Experiment gives AuCu (P4/mmm) a volume of 14.39 Å³/atom (diffraction). r2SCAN gives L10 AuCu in P4/mmm a volume of 14.5 Å³/atom.

LDA gives Al₂CuIr in No. 123 a volume of 12.8 Å³/atom.

WC predicts that AlCWZr in No. 186 has a volume of 14.8 Å³/atom.

Measurements on unstrained Rb2Se (Fm-3m) find a volume of 42.97 Å³/atom (diffraction). r2SCAN gives antifluorite Rb₂Se in No. 225 (biaxially strained by +0.75% in the (001) plane) a volume of 43.9 Å³/atom.

When BP (F-43m) is measured, the volume is 11.68 Å³/atom (diffraction). r2SCAN gives wurtzite BP a volume of 11.6 Å³/atom.

In experiments on ZnO (P63mc), the volume is 11.90 Å³/atom (293 K, diffraction). PBE+U predicts that rock-salt ZnO in Fm-3m has a volume of 10.2 Å³/atom.

PET-OMAD-S (machine-learned potential) gives BInP₂ in No. 160 a volume of 17.7 Å³/atom.

PBEsol gives RhRu₃ in No. 187 a volume of 13.4 Å³/atom.